With DFT-LDA, we obtain for Ba3CaN2O in P4/mmm a volume of 23.2 Å³ per atom.
Calculations on Ni3Sn in I4/mmm with SOGGA yield a calculated band gap of 0.00 eV. Experiment gives Ni3Sn (P63/mmc) a band gap of 0 eV (metallic, no gap).
Calculations on Cs2VMnF6 in Fm-3m with HSE06 hybrid DFT yield a volume of 16.1 Å³ per atom.
Calculations on Rh2PdAl in P4/mmm with HSE06 hybrid DFT yield a formation energy of -0.60 eV per atom.